DFT results

Calculations on gallium aluminum oxide (GaAlO3) (Pmn21) (under biaxial strain of +1% in the (001) plane) with DFT (PBEsol) yield a conduction-band effective mass of 0.39 m_0.
With DFT (PBE), we obtain for zinc telluride (F-43m) a lattice parameter along the a axis of 6.177 angstrom, a crystallographic density Dx of 5.439 g/cm3, an avg. NN distance rNN of 2.675 angstrom, a smallest first-neighbour distance of zinc of 2.675 angstrom and a maximum first-shell Zn–neighbour separation r_max of 2.675 angstrom. Experimentally, it has a = 6.101 Å and a density of 5.72 g/cm³.
With DFT (PBEsol), we obtain for NiPd intermetallic (P4/nmm) a bulk modulus B of 210 GPa.
With hybrid DFT (HSE06), we obtain for a two-dimensional (2D) nanosheet of ordered Sn0.5Ge0.5Sb2Te4 (uniaxial ΔL/L0 = +1.6% along the in-plane direction orthogonal to a shortest lattice vector) (remark: doubtful: the step to a band edge, which was taken from another method's bands, may not hold here) a calculated lowest direct band-gap energy E_dir of 0.466 eV.
With DFT (r2SCAN), we obtain for PbSi2CGe2 (P3m1) a density of states within about 0.2 eV of the Fermi energy of 0.256 states/eV per atom.
Calculations on tetragonal germanium dioxide (under biaxial strain of -1% in the (001) plane) with RPBE yield a calculated band gap of 0.54 eV. In the lab, unstrained GeO2 (rutile, P42/mnm) shows a band gap of 4.68 eV.
With r²SCAN+rVV10, we obtain for Ru2CoPtAl4 intermetallic (P4/mmm) (remark: doubtful: it includes the strain energy of another functional's geometry) an E_form of -0.80 eV per atom.
With DFT-LDA, we obtain for scandium indium oxide (ScIn3O6) (P-3m1) a calculated band gap of 1.16 eV.
Calculations on indium chromium oxide (InCrO3) (R3c) (+2% biaxial strain in (10-10), no Poisson relaxation) with MACE-MPA-0 (machine-learned potential) yield an E_strain of 10.71 meV/atom and an average in-plane stress (tensile positive) of 7.064 GPa.
Calculations on Sc2GaN3 (P63/mmc) with DFT (PBEsol) yield an E_form of -1.37 eV per atom.
With B3LYP, we obtain for ordered Hf0.25Zr0.25Ti0.5O2 (C222) (under biaxial strain of +1.5% in the (001) plane) a calculated band gap of 4.05 eV.
Calculations on cotunnite (lead chloride) (Pnma) with DFT (r2SCAN) yield a volume per atom of 26.7 Å^3/atom. Experiment gives it a volume of 25.91 Å³/atom (diffraction).